First-principles data

DD-r²SCANH run on rhombohedral Na1 Sc1 Te2 (No. 166) finished: calculated band-gap energy = 1.6 eV [expt.: band gap 1.2 eV (powder, optical absorption)]
HSE06 run on tetragonal lanthanum oxyselenide (No. 139), +1% biaxial strain parallel to (001) finished: calculated band-gap energy = 3.4 eV
HSE06 run on rhombohedral Cd1 In2 O6 Si1 (No. 146) finished: calculated band-gap energy = 3.1 eV
MS2 run on zinc-blende InSb (F-43m) finished: calculated band-gap energy = 0.0 eV [expt.: band gap 0.17 eV (sphalerite, 300 K, direct)]
HSE06 run on Na2SnZrSe3S (Pm) finished: calculated band-gap energy = 0.3 eV
SCAN run on tetragonal Al1 N2 Ti1 (No. 123) finished: calculated band-gap energy = 0.0 eV
AM05 run on IrRh3 (Pmmm) finished: calculated band-gap energy = 0.0 eV
HSE06 run on rhombohedral Mo3 Nb1 Zr2 (No. 166) finished: calculated band-gap energy = 0.0 eV
PBEsol+DMFT run on rhombohedral Co3 Hf2 Ir1 (No. 166) finished: calculated band-gap energy = 0.0 eV
HSE06 run on Ge3Si (Pmma) finished: calculated band-gap energy = 0.9 eV
r²SCAN0 run on Sc5AlN6 (P2/m) finished: calculated band-gap energy = 2.1 eV
evGW0@r²SCAN run on wolframite InTaO4 (P2/c) finished: calculated band-gap energy = 5.7 eV
r²SCAN+D3(BJ) run on ZnS (P63mc), at 2.5 GPa finished: calculated band-gap energy = 2.9 eV [expt.: ZnS (sphalerite, F-43m) at ambient pressure: band gap 3.7 eV (0 K)]
SCAN0 run on tetragonal C3 Ge1 Si4 (No. 121) finished: calculated band-gap energy = 1.7 eV
PBEsol+DMFT run on trigonal Co1 Mn2 (No. 164) finished: calculated band-gap energy = 0.0 eV
HSE06 run on orthorhombic LaGaO3 (Pnma), +1.5% biaxial strain in the (001) plane finished: calculated band-gap energy = 5.3 eV [expt.: unstrained LaGaO3 (orthorhombic perovskite, Pnma): band gap 4.4 eV]
M05 run on cubic tristrontium silicate (No. 215), at the lattice parameters of Ba3SiO5 finished: calculated band-gap energy = 5.2 eV
HSE12s run on tetragonal Al1 C1 Sc2 Zr1 (No. 123) finished: calculated band-gap energy = 0.0 eV
DD-r²SCANH run on Ruddlesden-Popper strontium orthotitanate finished: calculated band-gap energy = 4.3 eV [expt.: band gap 3.33 eV (Ruddlesden-Popper n=1 layered perovskite, tetragonal, powder, UV-Vis diffuse reflectance)]
r²SCAN run on tetragonal Cu1 Ir2 Zn1 (No. 99), uniaxial strain ε = +1.5% along [100] finished: calculated band-gap energy = 0.0 eV
HSE06 run on rhombohedral Mg3 S8 Si2 Zn1 (No. 166) finished: calculated band-gap energy = 1.9 eV
HSE06 run on monoclinic Ag2 Hg1 S3 Se1 Sn1 (No. 8), uniaxial strain ε = -1% along [010] finished: calculated band-gap energy = 0.9 eV
PBEsol run on orthorhombic C1 Si2 (No. 44) finished: calculated band-gap energy = 0.0 eV
SCAN run on pyrite-type magnesium peroxide finished: calculated band-gap energy = 4.6 eV [expt.: MgO2 (Pa-3): optical gap 4.41 eV (nanostructure, UV-Vis absorption)]
r²SCAN+SOC run on Heusler Co2MnGa (No. 225) finished: calculated band-gap energy = 0.0 eV [expt.: band gap 0 eV (L2_1 full Heusler, metallic, no gap)]
HSE06 run on monoclinic Al1 As1 Ga1 In2 P3 (No. 8), -1% biaxial strain parallel to (010) finished: calculated band-gap energy = 1.8 eV
r²SCAN-L run on tetragonal Ag1 Fe1 Sb1 (No. 129) finished: calculated band-gap energy = 0.0 eV
LDA run on Na2TlInBr4 (P2/m) finished: calculated band-gap energy = 2.3 eV
HSE06 run on tetragonal Cd1 Ga1 Sr1 Zn2 (No. 107) finished: calculated band-gap energy = 0.0 eV
LDA run on Nb5VSn2 (P-4m2) finished: calculated band-gap energy = 0.0 eV
rVV10 run on monoclinic Al1 Bi1 Br1 S4 Sb1 (No. 8), -1.6% biaxial strain parallel to (001) finished: calculated band-gap energy = 1.5 eV
PBEsol+D3(BJ) run on monoclinic Mg1 O8 P2 Pb1 (No. 12) finished: calculated band-gap energy = 1.3 eV